Computed values

Task: estimate the PBEsol result for Li7NbO6 (lithium niobium oxide) (space group R3) (under biaxial strain of +3% in the (10-10) plane, other dimensions fixed).
Answer: avg. NN distance r_NN 1.951 Å, d_min(O–first shell) 1.897 Å and distance from O to its farthest first-shell neighbor 2.125 Å

In the lab, Si (Fd-3m) shows a volume of 20.02 Å³/atom (diffraction).
Task: estimate the EDIP (force field) result for open-framework silicon (Si24).
Answer: volume 22.3 Å3/atom